Crystal  Symmetry  Case  measured  Functional  Remark  Top optical phonon [cm⁻¹]
fluorite-type LuH2  Fm-3m  +4.5% shear strain between [001] and [110]  unstrained LuH2 (Fm-3m): highest zone-centre phonon 1200 cm⁻¹ (powder, Raman spectroscopy)  HSE06  without LO-TO splitting  1235
rhombohedral ScCuTe2  R3m, rhombohedral  -  -  MACE-MPA-0 (machine-learned potential)  without LO-TO splitting  216
cubic V2NbFe  Fm-3m, cubic  -  -  HSE06  without LO-TO splitting  272
AgIrS2  R-3m  -  -  PBEsol  without LO-TO splitting  423
Cs2PdH3Cl  Amm2  -  -  AM05  without LO-TO splitting  2009
tetragonal Rh5Ni  P4/mmm, tetragonal  under uniaxial strain of -1% in the [001] direction  -  r2SCAN  without LO-TO splitting  261
MgCdPd3Si  R3m  +0.8% uniaxial strain along [1-100]  -  MACE-MPA-0 (machine-learned potential)  without LO-TO splitting  329
tetragonal Sc2Co  I4/mcm, tetragonal  -  -  r2SCAN  without LO-TO splitting  254